| Crystal | Space group | Case | Theory | Remark | Result | observed |
|---|---|---|---|---|---|---|
| AuCu2 | I41/amd | (001) surface, 5.7 Å film | optB86b-vdW | doubtful: it includes the strain energy of another functional's geometry | surface energy per unit area 1.36 J/m^2 | - |
| Nb2VCr21 | C2/m | - | MACE-MPA-0 (machine-learned potential) | - | V/N 12.5 Å³ per atom | - |
| dicobalt boride (Co2B) | I4/mcm | - | MGGAC | - | density of states within about 0.4 eV of the Fermi energy 0.579 states/eV per atom; spin polarisation in the vicinity of the Fermi level -59.96 %; largest atomic spin magnetic moment 1.480 Bohr magnetons | ordered moment 0.764 μB (for Co, saturation magnetization) |
| SrMgPdSi2 | I-4m2 | Pt_{Pd} center, 1-in-5 replacement | HSE | doubtful: it includes the strain energy of another functional's geometry | substitution energy E_sub -0.41 eV | - |
| Mn5FeCo6 | Cmmm | (010) surface, 6.0 Å film | r²SCAN | - | surface energy per unit area 2.38 J/m^2 | - |
| Hf3AlN | Cmcm | Cd_{Al} center, 1-in-6 replacement | HSE | - | density of states within about 0.4 eV of the Fermi energy 0.389 states/eV per atom | - |
| (100) LaScIn surface | P4/nmm | film thickness 9.4 Å | PBEsol+SOC | doubtful: the cells may differ in a second way, such as a distortion that only some of them made, so their differences needn't come from the stated change | density of states within about 0.2 eV of the Fermi energy 1.474 states/eV per atom | - |
| Ga2BN2P | Imm2 | - | HSE | - | lattice parameter a 3.199 Å; lattice parameter b 9.281 Å; c-axis lattice parameter 4.673 Å; crystal density 5.009 g cm⁻³; average nearest-neighbor distance 1.784 Å; average distance d_avg from P to the 2 nearest atoms 1.986 Å | - |
| (110) MgLa2N2 surface | I4/mmm | film thickness 10.6 Å | GGA-PBEsol | - | calculated VBM–CBM gap 0.00 eV | - |
| InGaAlN2P | C2 | - | mBEEF | - | density of states within about 0.4 eV of the Fermi energy 0.051 states/eV per atom | - |
| BaHOBr | Pnma | Te_{Br} center, 1-in-8 replacement | r²SCAN | - | total spin moment per cell 1 Bohr magnetons; largest atomic spin magnetic moment 0.574 Bohr magnetons | - |
| Y3GeC | Pm-3m | - | r²SCAN | - | calculated VBM–CBM gap 0.00 eV | - |
| In3Se2S | P3m1 | As_{Se} center (site 1 of 4), 1-in-12 replacement | r2SCAN+D3(BJ) | doubtful | total spin moment per cell 0.334 Bohr magnetons; largest atomic spin magnetic moment 0.080 Bohr magnetons | - |
| RuCu2O5 | C2/m | neutral Cu_{Ru} center, 32-atom supercell, referenced to the pure elements | HSE | doubtful: it includes the strain energy of another functional's geometry | formation energy 4.43 eV | - |
| CaPdPtGe2 | Cmme | - | r2SCAN+SOC | - | density of states within about 0.4 eV of the Fermi energy 0.449 states/eV per atom | - |
| RuAgO4 | C2/c | - | r²SCAN | - | density of states within about 0.4 eV of the Fermi energy 0.493 states/eV per atom | - |
| MgZnGa6 | P4/mmm | Sn_{Ga} center (next to 8 Ga, 2 Mg and 2 Zn), 1-in-24 replacement | PET-OMAD-S (machine-learned potential) | - | substitution energy E_sub 0.13 eV | - |
| MgIrP | P2_1/c | Pt_{Ir} center, with 12.5% platinum | GGA-PBEsol | - | density of states within about 0.4 eV of the Fermi energy 0.234 states/eV per atom | - |
| Ti2N2O | Cmc21 | (010) surface, 9.0 Å film | N12-SX | - | E_vac − E_CBM 2.16 eV | - |
| Mo2SSe2Te | R3m | As_{Se} center (site 2 of 2), 1-in-8 replacement | rVV10 | - | calculated HOMO-LUMO gap 0.000 eV | - |
| CdSb2 | P-3m1 | - | BEEF-vdW | - | density of states within about 0.4 eV of the Fermi energy 0.453 states/eV per atom | - |
| (001) LaCrS3 surface | Pnma | film thickness 19.4 Å | GGA-PBEsol | - | largest atomic spin magnetic moment 2.761 Bohr magnetons | - |
| BaCu2Al3 | Cmcm | neutral v_{Ba} center, 24 atoms/cell | optPBE-vdW | - | density of states within about 0.4 eV of the Fermi energy 0.342 states/eV per atom | - |
| TaMoN | P4/nmm | Cd substituting for Ta, 1 in 8 | PET-MAD-S 1.6 (machine-learned potential) | - | substitution energy E_sub 3.39 eV | - |